First-principles data

Ta3W3Mo2 (space group Immm) was studied in hybrid DFT (HSE06), where its ΔH_f equals -0.13 eV atom⁻¹.
Within hybrid DFT (HSE06), Bi2S3O10 (space group C2/c) is found to have a calculated bandgap of 4.96 eV.
Within MACE-MPA-0 (machine-learned potential), Sc3In3SnSe8 (scandium indium tin selenide) (space group R-3m) is found to have an average volume per atom of 27.8 A^3/atom.
the Fe-Co-Ni compound FeCo2Ni (space group P2/m) was studied in DFT (LDA), where its average volume per atom equals 10.2 A^3/atom.
Within optPBE-vdW, La12PdAuIn4 (space group P-62m) is found to have a DOS near E_F (about ±0.4 eV) of 1.370 states/eV per atom.
Within revM06, GeO2 (space group Pa-3) is found to have a calculated bandgap of 5.42 eV. Experiment gives GeO2 (rutile, P42/mnm) a band gap of 4.6 eV.
Cu6Ge (copper germanide) (space group R-3m) was studied in hybrid DFT (HSE06) (remark: doubtful: it includes the strain energy of another functional's geometry), where its ΔH_f equals 0.00 eV atom⁻¹.
Within BEEF-vdW, Ta3CrW2C3 (tantalum chromium tungsten carbide) (space group P3m1) is found to have a DOS near E_F (about ±0.2 eV) of 0.412 states/eV per atom.
VPt4Si5 (vanadium platinum silicide) (space group P3m1) (under biaxial strain of +0.8% in the (0001) plane) was studied in hybrid DFT (HSE06), where its DOS near E_F (about ±0.2 eV) equals 0.244 states/eV per atom, its strain energy equals 2.080 meV per atom and its average in-plane stress (tensile positive) equals 2.607 GPa.
Within r2SCAN+SOC, HgS (mercury sulfide) (space group P3m1) is found to have an average volume per atom of 25.8 A^3/atom. In the lab, HgS (F-43m) shows a volume of 25.05 Å³/atom (diffraction).
B2AsSb (space group R3m) (fixed B2PSb cell) was studied in PET-OMAD-S (machine-learned potential), where its stiffness matrix element C44 equals 78.67 GPa, its Poisson's ratio (Voigt–Reuss–Hill average) equals 0.256, its longitudinal sound speed in the polycrystalline material equals 6.633 km s⁻¹, its aggregate shear-wave velocity V_S equals 3.798 km s⁻¹ and its θ_D from elastic constants equals 514.3 K.
FePt (space group Pm-3m) was studied in SCAN (remark: not the ground state), where its DOS near E_F (about ±0.2 eV) equals 1.050 states/eV per atom, its mean carrier speed at the Fermi energy equals 3.912 10⁵ m/s, its spin polarization near the Fermi level equals -71.44 % and its highest spin magnetic moment among all atomic sites equals 3.230 μ_B. Experiment gives FePt (P4/mmm) an ordered moment of 2.8 μB (for Fe).
Within SevenNet-0+D3(BJ) (machine-learned potential), InSeF (space group C2/m) is found to have an average volume per atom of 20.3 A^3/atom.
Within DFT (PBEsol), Sr2RhCoSi2 (space group P-4m2) is found to have a DOS near E_F (about ±0.2 eV) of 0.528 states/eV per atom.
Within rVV10, C6Cl4O2 (space group P21/c) (-1.5% biaxial strain in the (001) plane) is found to have an average volume per atom of 16.1 A^3/atom. Experimentally, unstrained C6Cl4O2 (P21/c) has a volume of 17.01 Å³/atom (100 K, diffraction).
Within r2SCAN-L, Ge2SeTe (space group Cm) is found to have a strong optical absorption onset E_onset at 10 μm⁻¹ of 1.378 eV, a 589 nm reflectivity of 51.02 %, a n at 589 nm of 5.243, an imaginary part of the refractive index at 589 nm of 1.961, a n at 193 nm of 0.905 and an imaginary part of the refractive index at 193 nm of 2.071.
Hf2Se (hafnium selenide) (space group P63/mmc) was studied in DFT (r2SCAN), where its unit-cell parameter a equals 3.444 angstrom, its lattice parameter c equals 12.20 angstrom, its density ρ equals 11.56 g cm⁻³ and its average nearest-neighbor distance ⟨d_NN⟩ equals 2.752 angstrom. Experiment gives Hf2Se (P63/mmc) a = 3.44, c = 12.32 Å (anti-2Ha-NbS2 type).
Within hybrid DFT (HSE06), PbO2 (lead oxide) (space group I41/amd) (under biaxial strain of +3% in the (100) plane) is found to have an average volume per atom of 16.2 A^3/atom. As measured, unstrained PbO2 (P42/mnm) has a volume of 13.87 Å³/atom (diffraction).
the Cr-Fe-Ga compound Cr3Fe3Ga2 (space group Pmmm) was studied in MACE-MPA-0 (machine-learned potential), where its isotropic shear modulus μ (Hill approximation) equals 65.95 GPa, its Young's modulus (Voigt–Reuss–Hill average) equals 171.6 GPa, its Poisson's ratio (Voigt–Reuss–Hill average) equals 0.301, its longitudinal sound speed in the polycrystalline material equals 5.487 km s⁻¹, its aggregate shear-wave velocity V_S equals 2.930 km s⁻¹ and its θ_D from elastic constants equals 419.8 K.
Within PET-OMAD-S (machine-learned potential), Ga5AlN3As3 (space group P3m1) is found to have an incompressibility of 97 GPa.
Within DFT (r2SCAN), Co2SiGe (space group Cm) (uniaxially strained by +1.6% along [001], zero transverse strain) is found to have an average nearest-neighbor distance ⟨d_NN⟩ of 2.347 angstrom, a shortest Si nearest-neighbour distance of 2.321 angstrom and a longest Si–X distance (X = first-shell neighbor) of 2.840 angstrom.
Within hybrid DFT (HSE06), Mg2Cd2TeSe3 (space group Fmm2) is found to have a calculated bandgap of 2.26 eV.
Sn3S (tin sulfide) (space group Pmm2) was studied in DFT (LDA) (remark: doubtful), where its DOS near E_F (about ±0.2 eV) equals 0.401 states/eV per atom and its mean carrier speed at the Fermi energy equals 7.100 10⁵ m/s.
TaP (tantalum phosphide) (space group Fm-3m) was studied in PET-OMat-S (machine-learned potential), where its ΔH_f equals -0.41 eV atom⁻¹.
Within DFT (r2SCAN), the Au-Pb compound Au2Pb3 (space group P63/mmc) is found to have a minimum optical phonon frequency ω_min at the Γ point (imaginary modes negative) of 20.93 cm^-1.
the Ti-Os-Fe-Al compound TiOsFeAl (space group F-43m) (under biaxial strain of +3.6% in the (001) plane) was studied in PBEsol+DMFT, where its highest long-lived on-site d-electron moment in the paramagnetic (PM) phase equals 0.746 μ_B, its max. d-shell μ_inst equals 1.884 μ_B and its quasiparticle mass enhancement equals 1.597.
As4SO7 (space group P-1) was studied in rev-vdW-DF2 (remark: doubtful), where its hole effective mass m_h* harmonically averaged over directions equals 1.612 m0.
Within AM05, SiGe (space group P-4m2) (+1.5% biaxial strain in the (100) plane) is found to have a calculated bandgap of 0.26 eV. When Si0.5Ge0.5 (alloy, amorphous) is measured, the optical gap is 1.45 eV (film, hydrogenated a-Si,Ge:H, about 50 at.% Ge, glow discharge, Tauc plot).
MoReS2Te2 (space group Imm2) (under biaxial strain of -1.6% in the (001) plane) was studied in DFT (PBEsol), where its DOS near E_F (about ±0.4 eV) equals 0.385 states/eV per atom, its strain energy equals 3.712 meV per atom and its average in-plane stress (tensile positive) equals -1.744 GPa.
Within TASK, the Ni-Ag-Cu-Ga compound Ni3AgCuGa3 (space group Pmm2) (pressure: 4 GPa) is found to have a DOS near E_F (about ±0.2 eV) of 0.430 states/eV per atom.
Sr4MgZn3Ge4 (space group Pmm2) was studied in PET-OMat-S (machine-learned potential), where its average volume per atom equals 25.8 A^3/atom.
RbCrSe2 (rubidium chromium selenide) (space group R-3m) was studied in LDA (VWN), where its highest spin magnetic moment among all atomic sites equals 2.889 μ_B.